Computed values

## Ir2NiCuAl4 [Cmmm], +2.4% uniaxial strain along [010], other dimensions held
DFT-PBE results
computed bandgap: 0.0 eV

## Fe8Co7Pt [P4/mmm]
DFT-PBE results
computed bandgap: 0.0 eV

## C2 Mn5 [C2/c, No. 15], +3% (001) biaxial strain
DFT-r2SCAN results
computed bandgap: 0.0 eV

## indium monoselenide (InSe) [Fm-3m, No. 225], keeping the InTe lattice
DFT-PBE results
computed bandgap: 0.0 eV
experimental value: unstrained InSe (phase not stated): band gap 1.32 eV (0 K)

## Al1 N4 Y3 [R-3m, No. 166]
DFT-HSE06 results
computed bandgap: 1.3 eV

## hexagonal boron nitride
HSE06@PBE results
computed bandgap: 4.8 eV
experimental value: band gap 5.97 eV (h-BN, approximate)

## Re1 S2 Te2 W1 [P-6m2, No. 187]
optB88-vdW results
computed bandgap: 0.0 eV

## Cu1 Li1 Na6 S4 [C2/m, No. 12]
DFT-PBE results
computed bandgap: 2.2 eV

## Bi1 Mg2 N4 Ta1 [I-4m2, No. 119]
SCAN results
computed bandgap: 0.0 eV

## InGaAlP3 [P3m1], on the lattice of InGaAlAs3
HSEsol results
computed bandgap: 1.4 eV

## B27 titanium monosilicide, under an applied pressure of 5 GPa
DFT-PBEsol results
computed bandgap: 0.0 eV
experimental value: TiSi (Pnma) at ambient pressure: band gap 0 eV (metallic, no gap)

## Co2 Fe1 Zn1 [P4/mmm, No. 123]
DFT-PBEsol results
computed bandgap: 0.0 eV

## Cd1 Mg4 O5 [Immm, No. 71], under an applied pressure of 4 GPa
mBJ results
computed bandgap: 4.2 eV

## copper(II) selenide (CuSe) [P63mc, No. 186]
DFT-HSE06 results
computed bandgap: 0.0 eV

## Nb1 O8 Ti3 [R-3m, No. 166], under an applied pressure of 2.5 GPa
DFT-PBEsol results
computed bandgap: 0.0 eV

## Ge1 O4 Si1 [Cmmm, No. 65], +1.6% biaxial (001) strain at constant perpendicular cell length
WC results
computed bandgap: 2.3 eV

## Bi1 Na1 O2 [P4mm, No. 99], under an applied pressure of 5 GPa
HSE06@PBE results
computed bandgap: 1.6 eV

## zirconium diselenide (ZrSe2) [P-3m1, No. 164]
DFT-HSE06 results
computed bandgap: 0.6 eV
experimental value: band gap 1.18 eV

## Ge1 N8 Si4 Sn1 [Pm, No. 6], -2% (001) biaxial strain
PBE0@PBE results
computed bandgap: 4.8 eV

## TiWO5 [Pmm2]
DFT-PBE results
computed bandgap: 0.3 eV

## Mo1 Se3 Te5 W3 [Pm, No. 6], under uniaxial strain of +1.6% in the [010] direction
r2SCAN+D3(BJ) results
computed bandgap: 0.0 eV

## MoSeTe [P-6m2]
DFT (LDA) results
computed bandgap: 0.6 eV

## Br6 Os1 Tl2 [Fm-3m, No. 225], keeping the K2OsBr6 lattice
DFT (LDA) results
computed bandgap: 0.0 eV

## Cd2 N4 Si1 Sn1 [Pc, No. 7], under +1.5% shear between [010] and [001]
HSE06@PBE results
computed bandgap: 1.6 eV

## SnMgS2 [P4mm]
rSCAN results
computed bandgap: 1.0 eV

## Ge3 Si8 Sn1 [P3m1, No. 156], +2.4% (0001) biaxial strain
DFT-r2SCAN results
computed bandgap: 0.0 eV

## Hf1 Mo2 N4 W1 [P3m1, No. 156], under an applied pressure of 7.5 GPa
DFT-PBEsol results
computed bandgap: 0.0 eV

## Ga1 N2 Sc1 [P3m1, No. 156]
DFT (LDA) results
computed bandgap: 2.2 eV

## Li2 Nb1 O6 Ta1 [R3, No. 146], -0.75% (11-20) biaxial strain
DFT-PBEsol results
computed bandgap: 3.5 eV

## Ge2 Ni1 Pt1 Zr2 [P-4m2, No. 115], keeping the Ti2PtNiGe2 lattice
r2SCANh results
computed bandgap: 0.9 eV

## indium phosphide (InP), +2.4% (001) biaxial strain
DFT-r2SCAN results
computed bandgap: 0.8 eV
experimental value: unstrained InP (zincblende, F-43m): band gap 1.34 eV (298 K, direct)

## Mo1 S1 Se1 Te2 W1 [P3m1, No. 156]
rev-vdW-DF2 results
computed bandgap: 0.5 eV